Computed values

ZrTe2, ultrathin sheet, in-plane εxx = εyy = +3% by PET-OMAD-S (machine-learned potential) (remark: without LO-TO splitting) → highest phonon wavenumber at q = 0 (without LO–TO splitting) 213 cm^-1
SnGeSb4Se8, ultrathin sheet by r2SCAN → IP 5.22 eV
NiTi2 (space group #225) by r2SCAN (remark: doubtful) → mean Fermi speed 2.150 10⁵ m/s
In4TeSe2S (space group #156) by PBE+D3(BJ) → mean nearest-neighbor separation 2.680 Å, a 4.073 Å, unit cell dimension c 16.64 Å, average In-site bond length (4 nearest neighbors) 2.711 Å
RhCu2 (space group #164) by r2SCAN (remark: doubtful) → mean Fermi speed 3.937 10⁵ m/s
InSc2N3 (space group #156) by PBE (remark: doubtful: it includes the strain energy of another functional's geometry) → E_f -1.04 eV per atom
MgInAlO4 (space group #160), under uniaxial strain of +1% in the [1-100] direction by SevenNet-0 (machine-learned potential) (remark: without LO-TO splitting) → highest phonon wavenumber at q = 0 (without LO–TO splitting) 670 cm^-1
In6GaAlN8 (space group #156), under uniaxial strain of -4.5% in the [0001] direction by PBE → calculated minimum direct band gap 0.482 eV
8H-ZnS (space group P63mc) by PBE → hole effective mass mh* harmonically averaged over directions 0.396 m0 [lab value: ZnS (phase not stated): hole mass = 0.59 m_e]
GaBNAs (space group #187) by PBE+D3(BJ) → average electron effective mass 0.17 m0
Pb2TiSnO6 (space group #99) by rVV10 → second-order elastic constant C13 67.42 GPa, second-order elastic constant C33 52.10 GPa, second-order elastic constant C44 38.11 GPa, ν_VRH 0.292
MgZn2-type HfAl2, +1% (0001) biaxial strain by r2SCAN → energy relative to the unstrained structure 3.012 meV per atom, mean in-plane stress σ∥ (positive = tensile) 2.836 GPa
Mo3WS8 (space group #25) by PBE+D3(BJ) → average volume per atom 17.3 Å³/atom
LuCuCr3O8 (space group P3m1) by r2SCAN → largest single-site spin moment (m_max) 2.510 Bohr magnetons
BaGa2As2 (space group #14), -3% (010) biaxial strain by PBEsol → a 7.226 Å, b lattice parameter 10.13 Å, unit cell dimension c 7.409 Å, ρ_calc 5.796 g/cm3, mean nearest-neighbor separation 2.627 Å, shortest As–neighbor distance in the first coordination shell 2.477 Å [lab value: BaGa2As2 (P21/c): a = 7.495 Å (single crystal, single-crystal X-ray diffraction, on the paper's own axes); unstrained BaGa2As2 (phase not stated): density = 5.53 g/cm³ (200 K, calculated from X-ray cell)]
CoPtPdNi (space group Cmmm), +1.5% uniaxial strain along [001] by PBE → density of states within about 0.2 eV of the Fermi energy 1.279 states/eV per atom, spin polarization near EF -62.75 %, largest single-site spin moment (m_max) 1.949 Bohr magnetons, energy relative to the unstrained structure 2.422 meV per atom, σ (uniaxial, tension positive) 3.576 GPa
Na4LiBr5 (space group I4/mmm) by HSE06+D3(BJ) → calculated minimum direct band gap 5.260 eV
wurtzite SnC, +1.5% (0001) biaxial strain by PET-MAD-S 1.6 (machine-learned potential) → energy relative to the unstrained structure 7.278 meV per atom, mean in-plane stress σ∥ (positive = tensile) 4.712 GPa
Fe2Sb (space group #129), lattice fixed to that of Fe2As by PBE → net spin moment 1.07 μ_B/atom
TaNb2VN4 (space group #160) by PET-MAD-S 1.6 (machine-learned potential) → E_f -1.14 eV per atom
SnSi2O6 (space group #21), under uniaxial strain of +2.4% in the [010] direction by PBEsol → first-shell Si bond distance (max.) 1.625 Å, average lateral strain -0.802 %
Pr2O3 (space group P6/mmm) by PBEsol → E_f -3.22 eV per atom [lab value: Pr2O3 (phase not stated): formation enthalpy = -444.5 kcal/mol, or -3.855 eV/atom (298 K)]
MgZn2O3 (space group #119), -2.4% (001) biaxial strain by revPBE → average volume per atom 12.4 Å³/atom
BaAlSiH (space group P3m1), +0.5% biaxial strain in the (0001) plane by revPBE → average volume per atom 21.9 Å³/atom
CoRu (space group #166) by PBE (remark: not the ground state; doubtful) → net spin moment 0.41 μ_B/atom
Ag5AsBr2 (space group #166), under 0.5 GPa by PBEsol → volume change -1.059 %
Mo4SSe7 (space group #8), +1.6% (100) biaxial strain by GFN1-xTB (tight binding) → average electron effective mass 0.95 m0
EuNiGe (space group #14) by PBE+U → a 6.218 Å, b lattice parameter 6.237 Å, unit cell dimension c 7.584 Å, conventional unit cell angle β 119.7 deg
Cu2CdSnO4 (space group #164), -0.8% (11-20) biaxial strain by PBE (remark: doubtful: the average over energy may be far from the value at the Fermi level itself, and can even change the other way) → density of states within about 0.2 eV of the Fermi energy 0.586 states/eV per atom
Pb2O3 (space group #63), under uniaxial strain of -1% in the [100] direction by PBEsol → average electron effective mass 0.50 m0
SnSi9 (space group I-4m2), -1% uniaxial strain along [001] by PBEsol (remark: without LO-TO splitting) → highest phonon wavenumber at q = 0 (without LO–TO splitting) 493 cm^-1
Hf3ZrO8 (space group Amm2) by PBEsol → calculated minimum direct band gap 4.400 eV